DFT results

## Ca5N2SeS (Cm)
r²SCAN+D4 results
alloy formation enthalpy from the C2/m parent compounds Ca5N2Se2 and Ca5N2S2: 2.481 meV per atom

## monoclinic zirconium(IV) oxide (001) surface (P21/c), 7.8 Å thick film
HSE06@PBE results
calculated energy band gap: 5.80 eV
lab value: bulk ZrO2 (monoclinic, P21/c): band gap = 5.83 eV (direct)

## Pb3S2Se (P4/mmm)
DD-r²SCANH results
calculated maximum gap around the Fermi energy: 0.829 eV
calculated occupied-unoccupied gap: 0.829 eV

## TiRhPtZn (100) surface (I-4m2), 4.0 Å thick film
AM05 results
N(E) within ~0.2 eV of EF: 0.681 states/eV per atom

## B4 magnesium monosulfide
PBEsol results
calculated energy band gap: 3.31 eV

## rhombohedral bismuth iron oxide, Te dopant on a Fe site, 1-in-8 replacement
r2SCAN results
cell length a: 5.680 Å
c-axis lattice parameter: 13.83 Å
⟨d⟩ from the doped site to its 6 NNs: 2.148 Å
relative change in volume per atom: 3.464 %

## Y5ZrN6 (010) surface (C2/m), 15.3 Å thick film
PBEsol results
electron work function: 2.21 eV

## GdCo2B2, (101) slab, approximately 10 Å thick
r2SCAN results
remark: doubtful
electron work function: 4.87 eV

## Ge4Si (101) surface (I41/amd), film thickness: 11.8 Å, termination: H
HSE06 results
calculated Eg (direct): 1.453 eV
surface energy referenced to the bulk and molecular H2: 0.258 J/m2
lab value: Si0.2Ge0.8 (hexagonal (lonsdaleite, 2H) random alloy, P63/mmc): band gap = 0.57 eV (nanostructure, 4 K, photoluminescence)

## Ti10Al3Sb3 (P-62m), As dopant on a Sb site, 1-in-6 replacement
PET-MAD-S 1.6 (machine-learned potential) results
ΔE_sub: -1.06 eV

## Mg6Sn2O (P-3m1)
vdW-DF-cx results
N(E) within ~0.4 eV of EF: 0.265 states/eV per atom

## Sn2PtSe6 (R-3), 2D slab, layer number N = 1
rev-vdW-DF2 results
cleavage energy Ecl: 0.28 J/m2

## NaAuSe2 (P21/c), (010) surface, 16.7 Å film
PBEsol results
conduction band minimum below the vacuum level: 4.50 eV

## FeIrCo4 (Pmmm), (110) surface, 8.2 Å film
PBEsol results
remark: not the ground state
N(E) within ~0.2 eV of EF: 1.276 states/eV per atom
spin polarization ratio near the Fermi energy: -23.54 %
largest single-site spin moment (m_max): 2.740 Bohr magnetons

## MgY2Sc (110) surface (P4/mmm), 9.9 Å thick film
PET-MAD-S 1.6 (machine-learned potential) results
surface formation energy: 1.04 J/m2

## Ba4Sr4Ca5 (101) surface (I4/m), 16.5 Å thick film
HSE06 results
remark: doubtful: it includes the strain energy of another functional's geometry
surface formation energy: 0.41 J/m2